Computed values

Experimentally, SrO (Fm-3m) has a band gap of 5.7 eV. When rock-salt SrO (Fm-3m) is calculated with AM05, the computed band gap is 3.28 eV.
We ran hybrid DFT (HSE06) on Ga6P2BiSb3 (#156) and found that its computed band gap is 0.00 eV.
When the barium tin vanadium oxide BaSnV2O8 (#164) is calculated with hybrid DFT (HSE06), the computed band gap is 4.84 eV.
When the cadmium vanadium oxide CdV2O6 (#162) is calculated with DFT (r2SCAN), the computed band gap is 1.73 eV.
When ScNi2Pt2Au (Imm2) (+2.4% biaxial strain in the (001) plane) is calculated with AM05, the computed band gap is 0.00 eV.
We ran hybrid DFT (HSE06) on Ti3Nb3CN5 (P3m1) and found that its computed band gap is 0.00 eV.
We ran DFT (PBEsol) on TiAu intermetallic (#221) (with the lattice vectors of WAu) and found that its computed band gap is 0.00 eV.
We ran hybrid DFT (HSE06) on FrCrS2 (R-3m) (spins tetrahedral) and found that its computed band gap is 2.21 eV.